Task: estimate the GGA-PBEsol result for Mg (space group Im-3m).
Answer: density of states within about 0.2 eV of the Fermi level 0.436 states/eV per atom and mean Fermi velocity 11.38 10⁵ m/s

Q: What does GGA-PBE give for In3O4Cl (space group P4/mmm) (remark: doubtful)?
A: The density of states within about 0.2 eV of the Fermi level is 0.031 states/eV per atom.

Task: estimate the GGA-PBEsol result for MnLiAs (space group P4/nmm) (uniaxially strained by +1% along [110]).
Answer: density of states within about 0.2 eV of the Fermi level 0.411 states/eV per atom, spin polarisation near the Fermi level 6.45 %, largest spin moment on one atom 1.681 μB, energy relative to the unstrained cell 0.736 meV/atom and uniaxial stress, positive in tension 1.779 GPa
In experiments on unstrained MnLiAs (tetragonal, antiferromagnetic, P4/nmm), the ordered moment is 3.72 μB (for Mn, 1.6 K, neutron powder diffraction).

Q: What does r²SCAN give for Hf3CeSi4 (space group Pm) (+1% uniaxial deformation along [100], cell otherwise fixed) (remark: doubtful)?
A: The density of states within about 0.2 eV of the Fermi level is 0.582 states/eV per atom.

Q: What does r²SCAN give for Ni3Sn3In (space group Cm)?
A: The density of states within about 0.2 eV of the Fermi level is 0.473 states/eV per atom.

Task: estimate the vdW-DF-cx result for NiPtSi2 (space group Pmn2_1) (uniaxially strained by -3% along [010]).
Answer: density of states within about 0.2 eV of the Fermi level 0.296 states/eV per atom, energy relative to the unstrained cell 8.151 meV/atom and uniaxial stress, positive in tension -5.971 GPa

Task: estimate the LDA result for NiAg (space group P4/mmm).
Answer: density of states within about 0.2 eV of the Fermi level 1.500 states/eV per atom, mean Fermi velocity 2.498 10⁵ m/s, spin polarisation near the Fermi level -45.65 % and largest spin moment on one atom 0.236 μB

Task: estimate the r²SCAN result for TiHf4C2N3 (space group R3m) (+1.5% uniaxial deformation along [0001], cell otherwise fixed).
Answer: density of states within about 0.2 eV of the Fermi level 0.252 states/eV per atom, energy relative to the unstrained cell 4.066 meV/atom and uniaxial stress, positive in tension 7.348 GPa

Q: What does GGA-PBE give for MnMgGe (space group P4/nmm) (uniaxially strained by -0.75% along [001])?
A: The density of states within about 0.2 eV of the Fermi level is 0.577 states/eV per atom, the spin polarisation near the Fermi level is -28.35 %, the largest spin moment on one atom is 2.189 μB, the energy relative to the unstrained cell is 0.451 meV/atom and the uniaxial stress, positive in tension is -1.081 GPa.
Measurements on unstrained MnMgGe (P4/nmm) find an ordered moment of 3.3 μB (for Mn, give or take 0.1, if the moments lie in the basal plane, at 2 K, by neutron diffraction).

Q: What does revPBE give for AlB2-type zirconium diboride (space group P6/mmm)?
A: The density of states within about 0.2 eV of the Fermi level is 0.105 states/eV per atom.

Q: What does PBE+D3(BJ) give for alpha-gold monoselenide (initially C2/m, polymorph 2)?
A: The density of states within about 0.2 eV of the Fermi level is 0.172 states/eV per atom and the energy relative to the C2/m (form 1) structure is 11.49 meV/atom.

Q: What does GGA-PBEsol give for Mn5Pt2Pd3 (space group P2/m)?
A: The density of states within about 0.2 eV of the Fermi level is 0.432 states/eV per atom, the spin polarisation near the Fermi level is -35.19 % and the largest spin moment on one atom is 3.806 μB.

Task: estimate the GGA-PBE result for KSbCuO3 (space group Imm2).
Answer: density of states within about 0.2 eV of the Fermi level 0.214 states/eV per atom

Task: estimate the GGA-PBE result for theta-CuGa2 (space group P4/mmm).
Answer: density of states within about 0.2 eV of the Fermi level 0.353 states/eV per atom and mean Fermi velocity 10.68 10⁵ m/s

Task: estimate the AM05 result for Ag2CuIn (space group I-4m2).
Answer: density of states within about 0.2 eV of the Fermi level 0.274 states/eV per atom and mean Fermi velocity 13.13 10⁵ m/s

Q: What does GGA-PBEsol give for CrMoB8 (space group C2/m) (at 3 GPa)?
A: The density of states within about 0.2 eV of the Fermi level is 0.100 states/eV per atom.